{"compound": "intermetallic Sc₃Pt₂", "space_group": "P-3m1", "method": "PBEsol", "volume per atom [Å³/atom]": 19.9}
{"compound": "Nb₄SbSe₈", "space_group": "F-43m", "method": "PET-MAD-S 1.6 (machine-learned potential)", "volume per atom [Å³/atom]": 23.6}
{"compound": "intermetallic Ti₂Ni₂AlBi", "space_group": "I-42d", "method": "SOGGA", "volume per atom [Å³/atom]": 16.5}
{"compound": "Hf₄PdPtNi₂Si₄", "space_group": "Pm", "method": "r2SCAN", "volume per atom [Å³/atom]": 17.2}
{"compound": "gold indium aluminum telluride Au₂InAlTe₄", "space_group": "I-42m", "method": "r2SCAN", "volume per atom [Å³/atom]": 31.7}
{"compound": "intermetallic W₄RuIr₃", "space_group": "Fmm2", "method": "PET-OMAD-S (machine-learned potential)", "volume per atom [Å³/atom]": 14.7}
{"compound": "Zr₃Ta₃SiGe₂", "space_group": "P-6", "method": "PBEsol", "volume per atom [Å³/atom]": 17.9}
{"compound": "rubidium calcium zinc selenide Rb₂CaZn₂Se₄", "space_group": "C2/m", "method": "LDA", "volume per atom [Å³/atom]": 26.1}
{"compound": "intermetallic La₂IrAg", "space_group": "R-3m", "method": "vdW-DF-cx", "volume per atom [Å³/atom]": 28.0}
{"compound": "CsCuCdS2", "space_group": "Cmme", "method": "LDA", "volume per atom [Å³/atom]": 24.9}
{"compound": "Mn₄AgAu₃Cu₄Al₄", "space_group": "P-43m", "method": "PBEsol", "volume per atom [Å³/atom]": 14.1}
{"compound": "barium metaniobate", "space_group": "Pbam", "method": "r2SCAN+D3(BJ)-ATM", "volume per atom [Å³/atom]": 13.8, "experimental value": "BaNb2O6 (P21/c): volume = 13.86 Å³/atom (diffraction)"}